Simulation summary

| compound | space group | system | method | result | experiment |
|---|---|---|---|---|---|
| NiAgPd2In2 | #156 | - | optB86b-vdW | density of states within about 0.2 eV of the Fermi level 0.445 states/eV per atom | - |
| InGaP2 | #156 | +1.5% biaxial strain in the (0001) plane | DFT (PBEsol) | volume 23 Å³/atom | - |
| C3H6Cl6Si3 | P-1 | at 1 GPa | r2SCAN+D3(BJ) | volume 15 Å³/atom | C3H6Cl6Si3 (P-1) at ambient pressure: volume = 17.37 Å³/atom (293 K, diffraction) |
| MgGa2SSe3 | P1 | - | PET-OMat-S+D3(BJ) (machine-learned potential) | bulk modulus 39 GPa | - |